MnP (Pnma): calculated and measured properties

Band gap
- experiment: 0 eV (a metal, no gap)
- calculated, RPBE: 0.00 eV
- calculated, WC: 0.00 eV
- calculated, PW91: 0.00 eV
- calculated, DFT (PBE): 0.00 eV
- calculated, r2SCAN meta-GGA: 0.00 eV
- calculated, DFT-LDA: 0.00 eV
- calculated, DFT (PBEsol): 0.00 eV
- calculated, revPBE: 0.00 eV
- calculated, AM05: 0.00 eV
- calculated, LDA (VWN): 0.00 eV

Density
- experiment: 5.706 g/cm³ (X-ray)
- experiment: 5.71 g/cm³
- experiment: 5.776 g/cm³ (X-ray)
- calculated, r2SCAN meta-GGA: 5.44 g/cm³
- calculated, DFT-LDA: 6.541 g/cm³
- calculated, DFT (PBEsol): 6.226 g/cm³

Volume
- experiment: 12.34 Å³/atom (diffraction)
- calculated, SevenNet-0 (machine-learned potential): 11.82 Å³/atom
- calculated, PET-OMat-S (machine-learned potential): 12.08 Å³/atom
- calculated, MACE-MPA-0 (machine-learned potential): 11.45 Å³/atom
- calculated, PET-MAD-S 1.6 (machine-learned potential): 11.12 Å³/atom
- calculated, DFT-LDA: 10.91 Å³/atom
- calculated, revPBE: 12.3 Å³/atom
- calculated, r2SCAN meta-GGA: 13.12 Å³/atom
- calculated, DFT (PBEsol): 11.45 Å³/atom
- calculated, CHGNet 0.3.0 (machine-learned potential): 11.9 Å³/atom
- calculated, SevenNet-l3i5 (machine-learned potential): 11.95 Å³/atom